DFT results

Task: estimate the r2SCAN+U result for Tl3Cu2AlMo4O16 (I-42d).
Answer: theoretical bandgap energy 2.01 eV

Task: estimate the LDA result for BaZn3Al2 (Pnma).
Answer: incompressibility 62 GPa

Q: What does r2SCAN+rVV10 give for Li2V7Si4S16 (P1)?
A: The shear modulus G is 37 GPa and the modulus of elasticity is 94 GPa.

Task: estimate the r2SCAN+rVV10 result for a (001)-oriented BeAu2O4 surface (P4/nmm).
Answer: semilocal ionization energy 8.30 eV and electron affinity (semilocal DFT) 6.57 eV

Task: estimate the HSE06 result for Sr5W3O14 (Aea2).
Answer: theoretical bandgap energy 3.84 eV

Q: What does HSE06 give for Na3Zn2SbO6 (C2/m)?
A: The theoretical smallest direct band-gap energy E_g,dir is 4.12 eV and the theoretical electronic band gap E_g with SOC included is 3.99 eV.

Q: What does r2SCAN give for Mg3Mo6As2Se6 (R-3)?
A: The E_f is -0.67 eV atom⁻¹.

Q: What does r2SCAN give for niobium pentoxide (Nb2O5) (I4/m)?
A: The V/N is 16.1 Å^3/atom.
Experimentally, Nb2O5 (C2/c) has a volume of 11.91 Å³/atom (diffraction).